V4WC4P (R-3m) by PBEsol => formation energy -0.4 eV per atom
Ni3In (Pm-3m), +1.8% shear strain between [110] and [001] by PBEsol => calculated band gap 0.0 eV; vs experiment: unstrained Ni3In (P63/mmc): band gap 0 eV (a metal, no gap)
Sr2MnReO6 (Fm-3m), at 16 GPa by PBEsol (remark: doubtful) => volume 11 Å³ per atom
NaLiPb2Cl6 (R3) by PBEsol => calculated band gap 3.8 eV
MgCoIrSn (F-43m), on the lattice of MgRuIrSn by PBEsol => density of states within about 0.2 eV of the Fermi level 0.485 states/eV per atom, mean Fermi velocity 4.043 10⁵ m/s, spin polarisation near the Fermi level 43.20 %, shear modulus (Hill average) 41.74 GPa, Young's modulus (Hill average) 113.6 GPa, elastic constant C11 152.7 GPa
Cs2CdPH (P21/m) by PET-OMat-S (machine-learned potential) => shear modulus (Hill average) 7.36 GPa, Young's modulus (Hill average) 18.83 GPa, Poisson's ratio (Hill average) 0.280, longitudinal speed of sound in a polycrystal 2.464 km/s, transverse speed of sound in a polycrystal 1.362 km/s, elastic Debye temperature 139.0 K
Ba3BiAs4 (Immm) by HISS => calculated band gap 0.0 eV
Nb7Ru (Im-3m), +1.5% uniaxial strain along [001] by GFN1-xTB (tight binding) => energy relative to the unstrained cell 1.508 meV/atom, uniaxial stress, positive in tension 1.658 GPa
Ce2CN2O2 (P-3m1), on the lattice of Sm2CN2O2 by r2SCAN => largest spin moment on one atom 0.900 μB
Cu2CoS3 (Pmmn), +1% uniaxial strain along [001] by HSE06 => calculated band gap 0.0 eV
Nb2VN3 (Cm), +2.4% uniaxial strain along [100] by PBEsol => volume 10 Å³ per atom
Y3LuC3 (Cc) by r2SCAN => mean distance from the Y site to its 3 nearest neighbours 2.430 Å
B2 LuZn (Pm-3m) by PBEsol => volume 20 Å³ per atom; vs experiment: volume 21.27 Å³/atom (diffraction)
HfPtS4 (P1) by TASK (remark: doubtful) => hole mass (harmonic mean over directions) 1.462 m_e
Y2Nb3FeGe4 (C222) by PET-OMat-S (machine-learned potential) => shear modulus (Hill average) 28.87 GPa, Young's modulus (Hill average) 79.26 GPa, Poisson's ratio (Hill average) 0.373, longitudinal speed of sound in a polycrystal 4.522 km/s, transverse speed of sound in a polycrystal 2.037 km/s, elastic Debye temperature 255.6 K
Pb6SSe4Te (P3m1), -2.4% biaxial strain in the (0001) plane by HSE06 => calculated smallest direct gap 0.755 eV, energy relative to the unstrained cell 7.960 meV/atom, mean in-plane stress, positive in tension -1.924 GPa